Calculated properties

At the PET-OMat-S (machine-learned potential) level, ordered Mg0.5Zn0.5O in R-3m (+0.75% (0001) biaxial strain) (remark: without LO-TO splitting) shows a highest zone-center phonon of 511 cm⁻¹. At the DFT-r2SCAN level, WO3 (tungsten(VI) oxide) in Pm-3m (+1% (001) biaxial strain) (remark: without LO-TO splitting) shows a highest zone-center phonon of 584 cm⁻¹. According to optB88-vdW, TiSnS4 in P-3m1 (remark: without LO-TO splitting) has a highest zone-center phonon of 354 cm⁻¹. At the MACE-MPA-0 (machine-learned potential) level, the strontium titanium iridium sulfide Sr2TiIrS6 in I4/m (remark: without LO-TO splitting) shows a highest zone-center phonon of 387 cm⁻¹. According to DFT-PBE, In4AlN2Sb3 in R3m (remark: without LO-TO splitting) has a highest zone-center phonon of 479 cm⁻¹. In experiments on Ge (Fd-3m), the highest zone-centre phonon is 301 cm⁻¹ (Raman spectroscopy). At the DFT-PBE level, diamond-cubic germanium in Fd-3m (remark: without LO-TO splitting) shows a highest zone-center phonon of 270 cm⁻¹. According to MACE-MPA-0 (machine-learned potential), GeSnO3 in Amm2 (remark: without LO-TO splitting) has a highest zone-center phonon of 670 cm⁻¹. At the DFT-PBEsol level, Si2CO6 in C222 (remark: without LO-TO splitting) shows a highest zone-center phonon of 1263 cm⁻¹. According to DFT-r2SCAN, Li3Ag in Fm-3m (+2.4% biaxial strain in the (001) plane, other dimensions held) (remark: without LO-TO splitting) has a highest zone-center phonon of 347 cm⁻¹. At the DFT-r2SCAN level, LiScO2 (lithium scandate) in P63/mmc (remark: without LO-TO splitting) shows a highest zone-center phonon of 933 cm⁻¹. As measured, unstrained ZnS (F-43m) has a highest zone-centre phonon of 277 cm⁻¹ (Raman scattering at room temperature). According to PET-MAD-S 1.6 (machine-learned potential), wurtzite zinc sulphide in P63mc (-2% (0001) biaxial strain) (remark: without LO-TO splitting) has a highest zone-center phonon of 344 cm⁻¹. At the DFT-PBE level, α-titanium in P63/mmc (biaxially strained by +1% in the (0001) plane, cell otherwise fixed) (remark: without LO-TO splitting) shows a highest zone-center phonon of 175 cm⁻¹. According to DFT-PBE, AlH3 (alane) in R-3c (under uniaxial strain of -1% in the [0001] direction) (remark: without LO-TO splitting) has a highest zone-center phonon of 1994 cm⁻¹. According to SevenNet-0 (machine-learned potential), the scandium ruthenium iron oxide Sc2RuFeO6 in R3 (remark: without LO-TO splitting) has a highest zone-center phonon of 518 cm⁻¹. At the DFT-PBEsol level, MgSnO3 in R3c (-3% uniaxial strain along [0001]) (remark: without LO-TO splitting) shows a highest zone-center phonon of 678 cm⁻¹. At the DFT (LDA) level, the gallium aluminum phosphide GaAl2P3 in P3m1 (remark: without LO-TO splitting) shows a highest zone-center phonon of 451 cm⁻¹. According to DFT-PBEsol, HfWC2 in P4/mmm (remark: without LO-TO splitting) has a highest zone-center phonon of 697 cm⁻¹. According to revPBE, InF3 (indium(III) fluoride) in Pm-3m (remark: without LO-TO splitting) has a highest zone-center phonon of 487 cm⁻¹. As measured, unstrained Te (P3221) has a highest zone-centre phonon of 141 cm⁻¹ (Raman at room temperature). At the PBE+D3(BJ) level, trigonal Te in P3121 (+3% biaxial strain in the (0001) plane, other dimensions held) (remark: without LO-TO splitting) shows a highest zone-center phonon of 126 cm⁻¹. According to DFT-PBEsol, the lanthanum lutetium aluminum oxide LaLuAl2O6 in I-42m (remark: without LO-TO splitting) has a highest zone-center phonon of 758 cm⁻¹. At the SevenNet-0 (machine-learned potential) level, the Ta-W-Mo compound TaW3Mo3 in Cm (remark: without LO-TO splitting) shows a highest zone-center phonon of 176 cm⁻¹. At the PET-OMat-S+D3(BJ) (machine-learned potential) level, NaLi5Bi2 in P3m1 (remark: without LO-TO splitting) shows a highest zone-center phonon of 383 cm⁻¹. According to PET-OMAD-S (machine-learned potential), the Hf-Zr-V-W compound HfZrV2W2 in Pmma (remark: without LO-TO splitting) has a highest zone-center phonon of 325 cm⁻¹. According to SevenNet-0 (machine-learned potential), the strontium zirconium ruthenium oxide Sr2ZrRuO6 in P4/mmm (remark: without LO-TO splitting) has a highest zone-center phonon of 745 cm⁻¹.